Sc2STe2 (R-3m), +0.8% (0001) biaxial strain by r2SCAN+rVV10 -> strain normal to the (0001) plane -0.396 %
Mg2PdAl (P63/mmc) by LDA (remark: doubtful: it includes the strain energy of another functional's geometry) -> formation energy -0.52 eV/atom
CaMn2P2 (I4/mmm) by PBEsol -> lattice constant a 3.812 Å, lattice constant c 9.885 Å, density 4.900 g/cm³, mean distance to the nearest neighbour 2.382 Å, shortest distance from Ca to its first shell of neighbours 3.000 Å, longest distance from Ca to its first shell of neighbours 3.121 Å
PdZnO2 (R-3m), +5.4% shear strain between [1-100] and [0001] by MACE-MPA-0 (machine-learned potential) -> energy relative to the unstrained cell 2.912 meV/atom, shear stress 1.417 GPa
CsCl-type FeSi, under uniaxial strain of -1% in the [001] direction by LDA -> calculated band gap 0.00 eV [experiment: unstrained FeSi (B20, P213): band gap 0.05 eV (at low temperature, approximate)]
Mn3FeCo2Ni6 (Pmm2), +2% (001) biaxial strain by HISS -> magnetic moment 1.84 μB/atom
β-brass (CuZn), -1.5% (111) biaxial strain by PET-OMAD-S (machine-learned potential) -> volume 12.0 Å³/atom [experiment: unstrained CuZn (Pm-3m): volume 12.77 Å³/atom (diffraction)]
Sn2Pb6Se6TeS (Imm2) by r2SCAN -> volume 29.5 Å³/atom
CsMnBr3 (P63/mmc), +2% (0001) biaxial strain by PBEsol+DMFT (remark: not the ground state) -> largest lasting moment of a d shell in the paramagnet 4.848 μB, largest instantaneous moment of a d shell 4.863 μB
Lu4CuIn3 (P4/mmm) by r2SCAN -> density of states within about 0.2 eV of the Fermi level 0.590 states/eV per atom
C2As2O6S2 (C2/c), at 6 GPa by mBEEF (remark: doubtful) -> electron effective mass 2.74 m_e
Mo3Rh (Pm-3n) by PBEsol -> density 10.84 g/cm³, mean distance to the nearest neighbour 2.537 Å, lattice constant a 4.929 Å, mean distance from the Mo site to its 14 nearest neighbours 2.864 Å